Computed values

gamma-TaNO, (100) in-plane biaxial strain of +1.2% by r2SCAN -> lattice parameter a 12.96 Å, cell parameter along the b axis 3.903 Å, c-axis length 6.803 Å, volumetric mass density 8.586 g/cc, average nearest-neighbor distance 1.948 Å, shortest N–neighbor distance in the first coordination shell 1.903 Å; vs measured: TaNO (C2/m): a = 12.931, b = 3.874, c = 6.698 Å (powder X-ray diffraction, on the paper's own axes)
LuScB2O6 in R-3, +1% uniaxial strain along [0001] by HSE06 -> lattice parameter a 4.823 Å, c-axis length 15.97 Å, volumetric mass density 5.226 g/cc, average nearest-neighbor distance 1.537 Å, shortest Sc–neighbor distance in the first coordination shell 2.124 Å, largest Sc–ligand distance in the first coordination shell 2.124 Å
B1 hafnium mononitride, +1.6% strain applied along the [111] axis by r2SCAN -> lattice parameter a 4.535 Å, volumetric mass density 13.71 g/cc, average nearest-neighbor distance 2.268 Å, shortest Hf–neighbor distance in the first coordination shell 2.268 Å, largest Hf–ligand distance in the first coordination shell 2.268 Å, average lateral strain -0.493 %; vs measured: unstrained HfN (Fm-3m): a = 4.527 Å (powder X-ray diffraction); unstrained HfN (NaCl type, Fm-3m): density = 13.8 g/cm³ (X-ray density)
tetragonal ordered BeS0.5Se0.5 in I-42d by r2SCAN -> lattice parameter a 5.020 Å, c-axis length 10.03 Å, volumetric mass density 3.391 g/cc, average nearest-neighbor distance 2.148 Å, shortest Be–neighbor distance in the first coordination shell 2.122 Å, largest Be–ligand distance in the first coordination shell 2.227 Å
MnO in Cmc21, -2% biaxial strain in the (001) plane by HSE06 -> lattice parameter a 3.339 Å, cell parameter along the b axis 5.612 Å, c-axis length 5.526 Å, volumetric mass density 4.551 g/cc, average nearest-neighbor distance 2.033 Å, shortest Mn–neighbor distance in the first coordination shell 2.033 Å; vs measured: unstrained MnO (Fm-3m): density = 5.37 g/cm³ (296 K)
Ti2Sn3S4Se6 in P3m1 by rVV10 -> lattice parameter a 3.734 Å, c-axis length 29.89 Å, volumetric mass density 4.849 g/cc, average nearest-neighbor distance 2.636 Å
orthorhombic ordered Hf0.5Zr0.5B2 in Pmmm by r2SCAN -> lattice parameter a 3.150 Å, cell parameter along the b axis 3.515 Å, c-axis length 5.459 Å, volumetric mass density 8.599 g/cc, average nearest-neighbor distance 2.050 Å
trigonal TlMgO6I in P312, pressure: 4 GPa by HSE06 -> lattice parameter a 5.129 Å, c-axis length 4.622 Å, volumetric mass density 7.122 g/cc, average nearest-neighbor distance 1.925 Å, shortest O–neighbor distance in the first coordination shell 1.864 Å, largest O–ligand distance in the first coordination shell 2.025 Å